First-principles data

Sn2Zn3O5 (tin zinc oxide) (R3m)
functional: GGA-PBEsol
mean atomic volume: 13.8 Å³/atom

CuFeCoAu (Pmm2), +1.6% biaxial strain in the (001) plane, other dimensions held
functional: GGA-PBE
remark: doubtful
energy relative to the unstrained structure: 5.410 meV/atom

GaAl3P4 (gallium aluminum phosphide) (Cm), lattice parameters set to GaAl3As4 values
functional: GGA-PBEsol
static dielectric constant ε0: 12.2

LiVF3 (lithium vanadium fluoride) (R-3), (0001)-plane biaxial strain: -0.5%
functional: GGA-PBEsol
mean atomic volume: 10.1 Å³/atom

La4N2O3 (P-6m2), at 4.5 GPa
functional: LAK
computed Eg (direct): 0.419 eV

RbInS2 (rubidium indium sulfide) (I-42d), at 4.5 GPa
functional: GGA-PBEsol
lattice parameter a: 7.264 Å
c-axis length: 7.694 Å
ρ: 4.326 g/cm3
⟨dNN⟩: 2.599 Å
shortest center-to-vertex distance in the In coordination polyhedron: 2.428 Å
longest In–neighbour distance in the first coordination sphere: 2.428 Å

TiRe7 intermetallic (P2/m)
functional: r²SCAN
DOS near EF (about ±0.2 eV): 0.822 states/eV per atom

MoCr3Si4 (R3)
functional: MACE-MPA-0 (machine-learned potential)
mean atomic volume: 13.2 Å³/atom

MoReTe4 (molybdenum rhenium telluride) (Cm), ε_[010] = -1%, uniaxial
functional: PBE+D3(BJ)
mean atomic volume: 24.4 Å³/atom

Ni (Fm-3m)
functional: GGA-PBE
DOS near EF (about ±0.2 eV): 1.647 states/eV per atom
⟨vF⟩: 2.866 10⁵ m/s
DOS spin polarization near EF: -78.84 %
maximum local spin moment: 0.641 μ_B
lab value: ordered moment 0.6 μB (for Ni, reduced to saturation at 0 K)

Mg3GaAlO6 (R3m), +1.5% uniaxial strain along [0001]
functional: PBE0
computed E_gap: 5.54 eV

AuCuSnBi intermetallic (P3m1)
functional: PW91
formation energy per atom: -0.05 eV atom⁻¹

Mg2CdZn3O6 (magnesium cadmium zinc oxide) (P3m1)
functional: GGA-PBE
mean atomic volume: 13.0 Å³/atom

Li2CaGeO4 (lithium calcium germanate) (I-42m), (001)-plane biaxial strain: -0.5%
functional: PW91
mean atomic volume: 11.2 Å³/atom
lab value: unstrained Li2CaGeO4 (I-42m): volume 10.89 Å³/atom (diffraction)

Mo4Ag intermetallic (Fmmm)
functional: GGA-PBE
longest Mo–neighbour distance in the first coordination sphere: 3.284 Å

InAl2Sb3 (indium aluminum antimonide) (P3m1)
functional: GGA-PBE
mean atomic volume: 32.1 Å³/atom